Computed values

Task: estimate the PBE result for a sheet of WTiMoS6 (+0.5% uniaxial strain in its plane, at right angles to a shortest lattice vector).
Answer: energy relative to the unstrained cell 0.226 meV/atom and uniaxial stress, positive in tension 0.546 N/m

Task: estimate the HSE06 result for O₁₂SnTi₄Zn₃ [Im-3].
Answer: calculated band gap 2.28 eV

Task: estimate the PBEsol result for AlO₃Y [P3m1] (at a pressure of 4.5 GPa).
Answer: volume 11.3 Å³ per atom
Experiment gives AlO3Y (P63/mmc) at ambient pressure a volume of 12.34 Å³/atom (diffraction).

Task: estimate the PBEsol result for MoSi2-type CuHf₂ [I4/mmm] (-1.2% strain applied along the [001] axis) (remark: without LO-TO splitting).
Answer: highest zone-center phonon 164 cm⁻¹

Task: estimate the PBEsol result for wolframite-type MgWO4 [P2/c] (-3% biaxial strain in the (010) plane, other dimensions held).
Answer: electron effective mass 1.84 electron masses

Task: estimate the MACE-MPA-0 (machine-learned potential) result for Al5BAs6 [P3m1] (remark: without LO-TO splitting).
Answer: highest zone-center phonon 408 cm⁻¹

Task: estimate the r2SCAN+D3(BJ) result for Pt₂Se₃Te [P-3m1] (biaxially strained by -2% in the (0001) plane).
Answer: volume 22.0 Å³ per atom

Task: estimate the PBEsol result for AlGaLa₂S₆ [P4/mmm].
Answer: volume 20.1 Å³ per atom